Simulation summary

Crystal	Symmetry	System	Functional	Remark	Result	experiment
L21 AlMnPd₂	-	-	r2SCAN	the magnetic order is undecided	net magnetic moment 1.1 μB per atom	-
monoclinic La-Ni-Cu-Zn compound LaNi₃CuZn	No. 10	-	r2SCAN	-	density 8.31 g/cm³; energy above competing phases 4 meV/atom; cohesive energy 4.16 eV/atom; states at Fermi level 0.33 per eV per atom	-
Hf3TaO	Pm-3m	-	r2SCAN	-	net magnetic moment 0.0 μB per atom	-
orthorhombic GaLiSe₂	-	-	DD-r2SCANH with spin-orbit coupling	-	calculated band gap 3.7 eV	band gap 3.34 eV (single crystal, 298 K)
orthorhombic ordered Mg₀.₅Cd₀.₅Se₀.₅S₀.₅	No. 31	-	HSE06	-	formation energy -1.1 eV per atom	-
tetragonal potassium copper telluride (KCuTe)	No. 129	neutral copper vacancy defect, Cu-rich	r2SCAN+rVV10	-	formation energy -0.4 eV	-
Sc10Ga3Sb3	Amm2	-	r2SCAN	-	density 4.85 g/cm³; energy above competing phases -10 meV/atom; cohesive energy 4.34 eV/atom; states at Fermi level 0.61 per eV per atom	-
monoclinic indium thorium selenide (In₂ThSe₃)	No. 11	-	r2SCAN+rVV10	-	volume 32 Å³ per atom	-
B19 PdTi	-	(100) facet	r2SCAN	-	surface energy 1.8 J/m²	-
hexagonal manganese iron silicide (Mn₃Fe₂Si₃)	No. 193	(0001) facet	r2SCAN	-	adsorption energy of H by r2SCAN -0.75 eV; adsorption energy of N by r2SCAN -0.45 eV; adsorption energy of H less that of N by r2SCAN -0.30 eV	-
wurtzite-stannite CdCu₂GeS₄	No. 31	-	r2SCAN+rVV10	-	volume 20 Å³ per atom	volume 19.85 Å³/atom (diffraction)
orthorhombic La₂NSb	No. 64	-	r2SCAN+rVV10	-	net magnetic moment 0.0 μB per atom	-
tetragonal Ca-Mg compound CaMg₁₂	No. 139	-	r2SCAN	-	calculated band gap 0.0 eV	-
DyAu2Si2	I4/mmm	-	r2SCAN	-	elongation of the equilibrium shape 1; flatness of the equilibrium shape 1.385; share of the equilibrium shape on its main form of face 64 %; mean surface energy of the equilibrium shape 0.95 J/m²; formation energy of a 5 nm particle -0.458 eV per atom; sphericity of the equilibrium shape 0.92	-
K2RuO4	Pnma	-	r2SCAN	-	calculated least direct gap 1.34 eV	-
GdPdIn	Pnma	-	r2SCAN	-	formation energy -0.8 eV per atom	-
MgCdZn2Te4	I-4	-	r2SCAN+rVV10	-	volume 31 Å³ per atom	-
monoclinic potassium sodium iron oxide (K₂NaFeO₃)	No. 12	-	r2SCAN	-	mean surface energy of the equilibrium shape 0.48 J/m²; share of the equilibrium shape on its main form of face 45 %; flatness of the equilibrium shape 1.581; elongation of the equilibrium shape 1.21; sphericity of the equilibrium shape 0.84; formation energy of a 5 nm particle -1.559 eV per atom	-
trigonal niobium sulfide (Nb₇S₈)	No. 156	-	r2SCAN	-	formation energy -1.2 eV per atom	-
orthorhombic niobium gallium nitride (Nb₃GaN)	No. 63	-	r2SCANh	-	calculated band gap 0.0 eV	-
hexagonal manganese germanide (Mn₅Ge₃)	No. 193	-	r2SCAN	-	shear modulus 61 GPa; Young's modulus 153 GPa	-
Ge4TeSe3	Pmn21	-	DD-RSH-CAM with spin-orbit coupling	-	calculated excess of the least direct gap over the band gap by DD-RSH-CAM 0.11 eV	-
Hf3TaN4	Pm-3m	-	r2SCAN	-	net magnetic moment 0.0 μB per atom	-
CInZr₂ MAX phase	-	(0001) facet	the study of adsorption in HSE06+D4 (starting from r2SCAN's structures)	-	adsorption energy of H by HSE06+D4 -1.69 eV	-